Simulation summary

Task: estimate the GGA-PBEsol result for Nb$_{2}$V$_{2}$Pt (space group #6) (Pm ordering, 52% unlike pairs).
Answer: density of states within about 0.4 eV of the Fermi energy 1.097 states/eV per atom and energy relative to the ordered P2/m structure -13.54 meV per atom

Task: estimate the r2SCAN meta-GGA result for B3 beryllium selenide.
Answer: isotropic Poisson ratio (VRH) 0.215, speed of sound (longitudinal, polycrystalline) 6.054 km/s, polycrystalline transverse sound velocity 3.647 km/s and Debye characteristic temperature from elastic data 464.8 K

Q: What does WC give for B$_{4}$N$_{3}$P (space group #38)?
A: The effective mass of electrons is 0.33 m_e.

Task: estimate the vdW-DF-cx result for Sb$_{2}$Ga$_{2}$SSe$_{5}$ (space group #164) (uniaxially strained by +1% along [11$\bar{2}$0]).
Answer: density of states within about 0.2 eV of the Fermi energy 0.166 states/eV per atom

Task: estimate the SevenNet-l3i5 (machine-learned potential) result for Cr$_{4}$IrCoSi$_{2}$ (space group #115).
Answer: B$_{0}$ 261 GPa

Q: What does TASK give for Zr$_{3}$GeO$_{8}$ (space group #121) (external pressure of 4.5 GPa)?
A: The theoretical minimum direct band gap is 5.518 eV.

Task: estimate the GGA-PBEsol result for MgCd$_{3}$SeTe$_{3}$ (space group #156).
Answer: E$_{form}$ -0.52 eV atom⁻¹

Q: What does r2SCAN meta-GGA give for Cu2ZnSiS4 (space group Pc) (-0.5% uniaxial strain along [100])?
A: The effective mass of electrons is 0.24 m_e.

Task: estimate the TM result for CaZn$_{2}$Ga (space group #166) (remark: doubtful).
Answer: mean carrier speed at the Fermi energy 6.932 10⁵ m/s

Task: estimate the AM05 result for CrPd$_{5}$Cu$_{2}$ (space group #139) (constrained to the CrNi$_{5}$Cu$_{2}$ lattice).
Answer: theoretical bandgap energy 0.00 eV

Task: estimate the DFT-LDA result for C$_{5}$H$_{8}$Cl$_{8}$Ta$_{2}$O$_{5}$ (space group #14) (remark: doubtful: it includes the strain energy of another functional's geometry).
Answer: E$_{form}$ -1.11 eV atom⁻¹

Q: What does GGA-PBEsol give for FrK$_{2}$NbO$_{4}$ (space group #121)?
A: The effective mass of electrons is 0.51 m_e.

Task: estimate the SevenNet-0 (machine-learned potential) result for Mn$_{14}$FeGa (space group #38).
Answer: isotropic shear modulus μ (Hill approximation) 45.03 GPa, E$_{Hill}$ 126.4 GPa, isotropic Poisson ratio (VRH) 0.403, speed of sound (longitudinal, polycrystalline) 5.739 km/s, polycrystalline transverse sound velocity 2.311 km/s and Debye characteristic temperature from elastic data 350.2 K

Q: What does r2SCAN meta-GGA give for Cd2Zn4S5Se (space group P3m1)?
A: The theoretical minimum direct band gap is 1.100 eV.

Task: estimate the r2SCAN meta-GGA result for In2AlP2As (space group P3m1) (-1.6% biaxial strain in the (0001) plane).
Answer: mean atomic volume 24.2 A^3/atom

Task: estimate the GGA-PBEsol result for In$_{5}$AlP$_{3}$Sb$_{3}$ (space group #38) (uniaxially strained by +1.6% along [010]).
Answer: density of states within about 0.4 eV of the Fermi energy 0.371 states/eV per atom, strain-induced change in total energy 2.154 meV per atom and σ (uniaxial, tension positive) 1.810 GPa

Q: What does GGA-PBEsol give for Ba$_{4}$AlInSn$_{2}$P$_{2}$ (space group #6)?
A: The E$_{form}$ is -0.75 eV atom⁻¹.

Q: What does r2SCAN meta-GGA give for Ba$_{2}$CuInO$_{3}$S (space group #129)?
A: The lattice parameter along the a axis is 4.177 angstrom, the mass per unit volume is 6.213 g/cm3, the mean nearest-neighbor separation is 2.326 angstrom, the min. O–1NN distance is 2.107 angstrom and the d$_{max}$ from O to its first coordination shell is 2.122 angstrom.

Task: estimate the HSE06 hybrid DFT result for Pd8CuAg (space group P4/m) (remark: doubtful: it includes the strain energy of another functional's geometry).
Answer: E$_{form}$ -0.07 eV atom⁻¹

Q: What does GAM give for Co$_{5}$Ge$_{3}$ (space group #65) ((010) biaxial strain, ε$_{∥}$ = +2.4%, ε$_{⊥}$ = 0)?
A: The theoretical bandgap energy is 0.00 eV.

Task: estimate the r2SCAN+D3(BJ) result for C$_{11}$H$_{7}$N (space group #4) (+1.5% (001) biaxial strain).
Answer: mean atomic volume 10.1 A^3/atom
Experimentally, unstrained C11H7N (P21) has a volume of 10.20 Å³/atom (100 K, diffraction).

Q: What does HSE06 hybrid DFT give for La2CoAuC (space group P4/mmm)?
A: The theoretical bandgap energy is 0.00 eV.

Q: What does MACE-MPA-0 (machine-learned potential) give for FeBiO$_{4}$ (space group #88) (remark: doubtful: this method may have relaxed the cell to another structure than the given one)?
A: The min. optical phonon freq. at Γ (imag. as negative) is 44.46 cm-1.

Task: estimate the TM result for Ge$_{5}$Si$_{4}$C$_{3}$ (space group #6).
Answer: density of states within about 0.4 eV of the Fermi energy 0.092 states/eV per atom